First-principles data

Within PBEsol0, TiPbO3 in R3m, No. 160 ([0001] axis strained uniaxially by -2%) is found to have a theoretical E_g (direct) of 3.947 eV.

ordered InTe0.25Se0.25S0.5 in Pm, No. 6 ((001)-plane biaxial strain: -0.75%) was studied in MACE-MPA-0 (machine-learned potential) (remark: doubtful: it relaxed to a cell whose proportions differ from the given one's by over 8%), where its V/N equals 28.5 Å³ per atom.

Within PET-OMat-S (machine-learned potential), VNbTiN3 in Imm2, No. 44 (under +3.38% shear between [100] and [001]) is found to have an energy relative to the unstrained structure of 6.374 meV/atom and a shear stress of 6.009 GPa.

Within r2SCAN, TiCrCP in Pm, No. 6 is found to have a density of states within about 0.4 eV of the Fermi energy of 0.627 states/eV per atom.

WO3 in P4/nmm (-1% biaxial strain in the (100) plane) was studied in PBEsol, where its cell parameter along the c axis equals 3.875 Å, its density ρ equals 6.983 g/cm^3, its average nearest-neighbor distance equals 1.837 Å, its d_min(O–first shell) equals 1.776 Å, its largest O–ligand distance in the first coordination shell equals 1.898 Å and its lattice strain Δd/d_0 of the (100) planes equals 0.903 %. Measurements on unstrained WO3 (P21/c) find a density of 7.16 g/cm³ (crystalline, approximate). Measurements on unstrained WO3 (P4/nmm) find a = 5.303, c = 3.935 Å (diffraction).

GaAl2In3N3As3 in Cm, No. 8 was studied in PBEsol, where its density of states within about 0.4 eV of the Fermi energy equals 0.092 states/eV per atom.

Pb2SnTiO6 in P4mm (started as P4mm) was studied in GW (G₀W₀@PBE), where its theoretical E_g (direct) equals 3.678 eV.

RuSnBa2O6 in P4/mmm, No. 123 was studied in PBE (remark: doubtful), where its density of states within about 0.2 eV of the Fermi energy equals 0.330 states/eV per atom and its largest atomic spin magnetic moment equals 1.294 μB.

Within GW (G₀W₀@PBE), ordered AlP0.75As0.25 in Amm2, No. 38 ([010] axis strained uniaxially by -1.2%) is found to have a theoretical VBM–CBM gap of 2.00 eV.

Cu5In3O4 in C2, No. 5 ((100)-plane biaxial strain: +2.25%) was studied in PBE, where its V/N equals 18.0 Å³ per atom.

A 2D sheet of Sc2SeTe2 was studied in PBE, where its a equals 4.011 Å, its average nearest-neighbor distance equals 2.840 Å and its thickness t measured between outermost atomic centres equals 6.675 Å.

TaNbMo2 in C2/m was studied in PET-OMat-S (machine-learned potential), where its min. optical phonon freq. at Γ (imag. as negative) equals 139.9 cm-1.

Within PBEsol, MoAl2 in Fm-3m, No. 225 (with the lattice vectors of Al2Cu) (remark: doubtful) is found to have a largest atomic spin magnetic moment of 0.299 μB.

Within PBE, Cu2CsI3 in Cmcm, No. 63 is found to have a theoretical VBM–CBM gap of 2.06 eV.

Within HSEsol, a 2D sheet of ordered SnS1.5Se0.5 (remark: doubtful) is found to have an ionization energy of 6.82 eV.

Within LDA, Al5ScN6 in R3, No. 146 ((11-20)-plane biaxial strain: +1%) is found to have an energy relative to the unstrained structure of 2.003 meV/atom and a mean in-plane normal stress in the tension-positive convention of 3.092 GPa.

GeC in P3m1, No. 156 was studied in SevenNet-0 (machine-learned potential), where its V/N equals 12.2 Å³ per atom.

WZ AlAs ([11-20] axis strained uniaxially by -2.4%) was studied in HSE06@PBE, where its theoretical E_g (direct) equals 2.483 eV. As measured, unstrained AlAs (cubic, F-43m) has a smallest direct gap of 2.95 eV.

Within PBEsol, Fe3Li2TeO8 in P63mc, No. 186 (+4.5% biaxial strain parallel to (0001), zero out-of-plane strain) is found to have a density of states within about 0.4 eV of the Fermi energy of 0.470 states/eV per atom, a spin polarisation of the electronic states near the Fermi level of -47.29 % and a largest atomic spin magnetic moment of 3.815 μB.

Within PBE0@PBE, Pb2AlNbO6 in P4/mmm is found to have a theoretical E_g (direct) of 2.991 eV.

gamma-Zn3P2O8 (uniaxial ε_[010] = +2%, ε_⊥ = 0) was studied in PBEsol, where its energy relative to the unstrained structure equals 1.165 meV/atom and its uniaxial tensile stress (negative in compression) equals 1.909 GPa.

Within r2SCAN, VHf2CN2 in Imm2, No. 44 (remark: not the ground state; doubtful) is found to have an a of 3.139 Å, a lattice parameter b of 4.457 Å, a cell parameter along the c axis of 9.397 Å, a density ρ of 11.32 g/cm^3, an average nearest-neighbor distance of 2.169 Å and a d_min(Hf–first shell) of 2.188 Å.

ordered Ga0.5Al0.5As0.5Sb0.5 in P3m1, No. 156 was studied in PET-OMAD-S (machine-learned potential) (remark: without LO-TO splitting), where its highest optical phonon frequency at Γ equals 319 cm-1.

ordered Hf0.25Zr0.75O2 in C2/m, No. 12 was studied in SevenNet-l3i5 (machine-learned potential), where its formation energy from the elements equals -3.35 eV per atom.

NbLuP2I2 in Pm, No. 6 (+4.5% biaxial strain parallel to (100), zero out-of-plane strain) was studied in PBE+D3(BJ), where its energy relative to the unstrained structure equals 30.44 meV/atom and its mean in-plane normal stress in the tension-positive convention equals 3.866 GPa.

Within PBE+D3, Cu2ZnSnS4 in Pmn21 is found to have a formation energy from the elements of -0.54 eV per atom. In experiments on Cu2ZnSnS4 (I-4), the formation enthalpy is -467.6 kJ/mol.

Within PBEsol, cubic perovskite ZrBaO3 (relaxed from P4mm) is found to have a V/N of 14.6 Å³ per atom. Experiment gives it a volume of 14.73 Å³/atom (diffraction).

cubic perovskite BiAlO3 in Pm-3m, No. 221 (at 2.5 GPa) was studied in PET-OMat-S+D3(BJ) (machine-learned potential), where its V/N equals 10.5 Å³ per atom.

ordered InP0.5As0.5 in P-4m2, No. 115 was studied in PET-OMAD-S (machine-learned potential) (remark: without LO-TO splitting), where its highest optical phonon frequency at Γ equals 297 cm-1.

PtSnS4 in P-3m1, No. 164 was studied in PBE+D3(BJ), where its a equals 3.616 Å, its cell parameter along the c axis equals 10.63 Å, its density ρ equals 6.099 g/cm^3, its average nearest-neighbor distance equals 2.486 Å, its d_min(Sn–first shell) equals 2.567 Å and its largest Sn–ligand distance in the first coordination shell equals 2.567 Å.

Within PBEsol, monoclinic GaAlO3 in C2/m (+1.5% biaxial strain in the (001) plane, other dimensions held) (remark: doubtful) is found to have a mean in-plane normal stress in the tension-positive convention of 6.257 GPa.

A sheet of CdMnCl4 (+2% uniaxial strain in its plane, at right angles to a shortest lattice vector, other dimensions held) was studied in PBEsol, where its average nearest-neighbor distance equals 2.546 Å, its thickness t measured between outermost atomic centres equals 2.803 Å, its d_min(Cd–first shell) equals 2.608 Å and its largest Cd–ligand distance in the first coordination shell equals 2.652 Å.